Simulation summary

SevenNet-0 (machine-learned potential) predicts that Mn3Co3Si2 (R-3m) has a shear modulus (Hill average) of 46.02 GPa, a Young's modulus (Hill average) of 125.1 GPa, an elastic constant C11 of 305.2 GPa, an elastic constant C12 of 137.6 GPa, an elastic constant C13 of 75.36 GPa and an elastic constant C33 of 197.7 GPa.
PET-OMat-S (machine-learned potential) predicts that Cs2TiCl3Br3 (R3m) has a shear modulus (Hill average) of 4.21 GPa, a Young's modulus (Hill average) of 10.80 GPa, an elastic constant C11 of 14.50 GPa, an elastic constant C12 of 5.66 GPa, an elastic constant C13 of 4.90 GPa and an elastic constant C33 of 14.89 GPa.
MACE-MPA-0 (machine-learned potential) predicts that TiTaGeSi3 (C2) has a shear modulus (Hill average) of 121.6 GPa and a Young's modulus (Hill average) of 298.5 GPa.
r2SCAN gives Hg2ZnS3 (Imm2) a shear modulus (Hill average) of 19.84 GPa, a Young's modulus (Hill average) of 53.98 GPa, a highest zone-centre vibration of the computed cell of 308.6 cm⁻¹, a Poisson's ratio (Hill average) of 0.360, a longitudinal speed of sound in a polycrystal of 3.714 km/s and a transverse speed of sound in a polycrystal of 1.735 km/s.
PET-OMat-S (machine-learned potential) gives In4Sb3As (P-43m) a shear modulus (Hill average) of 18.73 GPa, a Young's modulus (Hill average) of 48.09 GPa, an energy of mixing from InSb and InAs in the F-43m structure of 10.79 meV/atom, a Poisson's ratio (Hill average) of 0.283, a Vickers hardness (empirical estimate) of 2.829 GPa and a longitudinal speed of sound in a polycrystal of 3.397 km/s.
PET-OMAD-S (machine-learned potential) gives ordered In0.8Al0.2As0.4P0.4Sb0.2 (C2) a shear modulus (Hill average) of 27.33 GPa, a Young's modulus (Hill average) of 70.78 GPa, a highest zone-centre vibration of the computed cell of 393.4 cm⁻¹ and an energy of mixing from In4AlP4Sb and In4AlAs4Sb in the I-4 structure of 0.476 meV/atom.
PET-MAD-S 1.6 (machine-learned potential) gives K3AuSi3Ge (Pmn2_1) a shear modulus (Hill average) of 10.40 GPa, a Young's modulus (Hill average) of 27.19 GPa, a highest zone-centre vibration of the computed cell of 427.9 cm⁻¹, an energy of mixing from K3AuGe4 and K3AuSi4 in the Pmmn structure of 5.761 meV/atom, a Poisson's ratio (Hill average) of 0.308 and a longitudinal speed of sound in a polycrystal of 3.355 km/s.
SevenNet-0 (machine-learned potential) predicts that ordered Cd0.5Mg0.5Al2O4 (F-43m) has a shear modulus (Hill average) of 67.44 GPa, a Young's modulus (Hill average) of 179.4 GPa, an elastic constant C11 of 225.8 GPa, an elastic constant C12 of 151.3 GPa, an elastic constant C44 of 100.3 GPa and a highest zone-centre vibration of the computed cell of 815.7 cm⁻¹.
MACE-MPA-0 (machine-learned potential) gives Li4C2SO5 (C2) a shear modulus (Hill average) of 21.06 GPa, a Young's modulus (Hill average) of 53.17 GPa, a highest zone-centre vibration of the computed cell of 1501 cm⁻¹, an energy of mixing from Li2CO3 and Li2CS3 in the C2/c structure of 26.77 meV/atom, a Poisson's ratio (Hill average) of 0.262 and a longitudinal speed of sound in a polycrystal of 5.720 km/s.
PET-OMat-S (machine-learned potential) gives Co3NiAg4Cu8 (P3m1) a shear modulus (Hill average) of 46.07 GPa, a Young's modulus (Hill average) of 123.8 GPa, an elastic constant C11 of 207.7 GPa, an elastic constant C12 of 117.5 GPa, an elastic constant C13 of 81.79 GPa and an elastic constant C33 of 213.1 GPa.
PET-MAD-S 1.6 (machine-learned potential) gives In3P2As (I4/mmm) a shear modulus (Hill average) of 41.30 GPa, a Young's modulus (Hill average) of 104.1 GPa, an elastic constant C11 of 124.0 GPa, an elastic constant C12 of 57.83 GPa, an elastic constant C13 of 34.30 GPa and an elastic constant C33 of 150.3 GPa.
SevenNet-0 (machine-learned potential) predicts that HfZr3N4 (Pm-3m) has a shear modulus (Hill average) of 100.8 GPa, a Young's modulus (Hill average) of 268.6 GPa, a highest zone-centre vibration of the computed cell of 358.3 cm⁻¹, an energy of mixing from HfN and ZrN in the Fm-3m structure of -0.868 meV/atom, a Poisson's ratio (Hill average) of 0.333 and a longitudinal speed of sound in a polycrystal of 6.803 km/s.
PET-OMAD-S (machine-learned potential) predicts that PtPb4 (Ccce) has a shear modulus (Hill average) of 7.84 GPa and a Young's modulus (Hill average) of 22.20 GPa.
EAM (force field) predicts that Fe2PdPt5 (Fmmm) has a shear modulus (Hill average) of 69.42 GPa, a Young's modulus (Hill average) of 191.5 GPa, a highest zone-centre vibration of the computed cell of 213.3 cm⁻¹ and an energy of mixing from FePd3 and FePt3 in the Pmmm structure of 5.643 meV/atom.
PET-OMAD-S (machine-learned potential) predicts that NaAg2SbS4 (I-42m) has a shear modulus (Hill average) of 8.08 GPa, a Young's modulus (Hill average) of 22.68 GPa, an elastic constant C11 of 55.17 GPa, an elastic constant C12 of 41.33 GPa, an elastic constant C13 of 37.78 GPa and an elastic constant C33 of 36.67 GPa.
PET-MAD-S 1.6 (machine-learned potential) predicts that PdAu2Cu3Sn6 (R3) has a shear modulus (Hill average) of 25.29 GPa, a Young's modulus (Hill average) of 69.02 GPa, an elastic constant C11 of 111.9 GPa, an elastic constant C12 of 84.02 GPa, an elastic constant C13 of 54.80 GPa and an elastic constant C33 of 154.0 GPa.
MACE-MPA-0 (machine-learned potential) predicts that Y4Bi3Sb (Pm-3m) has a shear modulus (Hill average) of 31.70 GPa, a Young's modulus (Hill average) of 79.39 GPa, a highest zone-centre vibration of the computed cell of 148.4 cm⁻¹, an energy of mixing from YBi and YSb in the Fm-3m structure of 4.401 meV/atom, a Poisson's ratio (Hill average) of 0.252 and a longitudinal speed of sound in a polycrystal of 3.625 km/s.
MACE-MPA-0 (machine-learned potential) gives yttrium tantalate (C2/m) a shear modulus (Hill average) of 40.13 GPa, a Young's modulus (Hill average) of 110.1 GPa and a Poisson's ratio (Hill average) of 0.372. Experiment gives YTaO4 (P2/c) a Young's modulus of 182 GPa (film, nanoindentation).
PBEsol gives NaLi3H4 (Pm-3m) a shear modulus (Hill average) of 33.78 GPa, a Young's modulus (Hill average) of 75.85 GPa and an energy of mixing from LiH and NaH in the Fm-3m structure of 53.54 meV/atom.
PBEsol gives Sc2AlIn3N6 (Cm) a shear modulus (Hill average) of 53.10 GPa, a Young's modulus (Hill average) of 142.3 GPa, a highest zone-centre vibration of the computed cell of 633.3 cm⁻¹, an energy of mixing from ScInN2 and AlInN2 in the R3m structure of 1.569 meV/atom, a Poisson's ratio (Hill average) of 0.341 and a longitudinal speed of sound in a polycrystal of 6.405 km/s.
SevenNet-l3i5 (machine-learned potential) predicts that Ti3Nb3Al2C4 (P-3m1) has a shear modulus (Hill average) of 87.44 GPa, a Young's modulus (Hill average) of 225.2 GPa, an elastic constant C11 of 309.2 GPa, an elastic constant C12 of 118.1 GPa, an elastic constant C13 of 113.4 GPa and an elastic constant C33 of 285.1 GPa.
PET-OMAD-S (machine-learned potential) predicts that SnGe2N4 (P2_1/m) has a shear modulus (Hill average) of 63.86 GPa, a Young's modulus (Hill average) of 168.7 GPa, a highest zone-centre vibration of the computed cell of 871.4 cm⁻¹ and an energy of mixing from Sn3N4 and Ge3N4 in the P63/m structure of 33.51 meV/atom.
PET-OMat-S (machine-learned potential) gives MgLaAuAl (F-43m) a shear modulus (Hill average) of 13.72 GPa, a Young's modulus (Hill average) of 38.26 GPa, an elastic constant C11 of 79.53 GPa, an elastic constant C12 of 50.97 GPa, an elastic constant C44 of 13.36 GPa and a Poisson's ratio (Hill average) of 0.395.
PBE gives cubic perovskite calcium stannate (Pm-3m) a shear modulus (Hill average) of 82.04 GPa, a Young's modulus (Hill average) of 207.7 GPa, an elastic constant C11 of 291.5 GPa, an elastic constant C12 of 76.25 GPa, an elastic constant C44 of 68.33 GPa and a Poisson's ratio (Hill average) of 0.266. In experiments on CaSnO3 (Pnma), the shear modulus is 89.3 GPa (powder, ultrasonic interferometry).